formula	symmetry	case	method	remark	ionization energy [eV]	experiment
ordered SnS1.5Se0.5	-	two-dimensional (2D) nanosheet	LDA	-	6.34	-
tetragonal GeS2	I-42d	(110) surface, 5.9 Å film	PBEsol+D3(BJ)	-	6.29	-
Mg2ZnO3(10-10) surface	P-3m1	10.4 Å film	PBE	-	3.76	-
Zn3SO2	Cmc21	(110) surface, 15.5 Å film	PBE	-	6.34	-
Na3As-type Na3Sb(0001) surface	-	4.8 Å film	HSE06@PBE	-	3.10	Na3Sb (P63/mmc): ionisation energy = 3.1 eV (film, photoelectric threshold energy, photoemission threshold)
alpha-Sn(111) surface	-	11.3 Å film, hydrogen-capped	PBEsol	-	4.56	-
2H-Ge(11-20) surface	-	8.0 Å film, hydrogen-capped	PBE	-	4.59	-
Cs2PtC2(11-20) surface	P-3m1	11.5 Å film	PBEsol	-	1.82	-
Al4P2AsSb(010) surface	Cm	4.1 Å film	PBE	-	5.66	-
brookite TiO2	Pbca	(010) surface, 4.6 Å film	optB88-vdW	-	8.17	TiO2 (phase not stated): ionisation energy = 7.3 eV
YIn2GaN4(010) surface	Cm	7.1 Å film	r2SCAN	-	4.60	-
ScCuS2(11-20) surface	P3m1	3.7 Å film	PBEsol	-	5.35	-
ordered GeSe0.5S0.5	Pmc2_1	two-dimensional (2D) nanosheet, 1 layer	LDA	-	4.92	GeSe0.5S0.5 (alloy, Pnma): ionisation energy = 5.6 eV (XPS)
hexagonal MoTe2	-	two-dimensional (2D) nanosheet, 2 layers	HSE06@PBE	-	4.90	MoTe2 (P63/mmc): ionisation energy = 4.9 eV ((0001) face, photoemission)
AlN(10-10) surface	-	13.5 Å film	PBEsol	-	5.77	AlN (P63mc): ionisation energy = 9.5 eV (air-exposed epitaxial film, unchanged after sputter and anneal, synchrotron ARUPS)
BiP(11-20) surface	R3m	10.2 Å film	PBEsol	-	4.53	-
CaSO4(110) surface	F-43m	9.0 Å film	HSE06@PBE	-	8.01	-
As2S3	-	sheet	HSE06@PBE	-	6.19	-
3R-MoS2	R3m	two-dimensional (2D) nanosheet, 3 layers	HSE06@PBE	doubtful	5.34	MoS2 (2H monolayer, P63/mmc): ionisation energy = 6.02 eV (monolayer, UPS)
monoclinic ZrO2(010) surface	-	10.5 Å film	PBEsol	-	3.69	-
MgAl2H8	P-3m1	sheet, 2 layers	PBE+D3(BJ)	-	7.76	-
Ag2GeS3(010) surface	Cmc2_1	3.5 Å film	PBE	-	5.42	-
ZnInAlS4(11-20) surface	R3m	4.0 Å film	HSE06	-	6.58	-
cubic GaN(110) surface	-	11.1 Å film	HSE06@PBE	-	6.64	GaN (P63mc): ionisation energy = 7.5 eV (p-type; sum of electron affinity and band gap)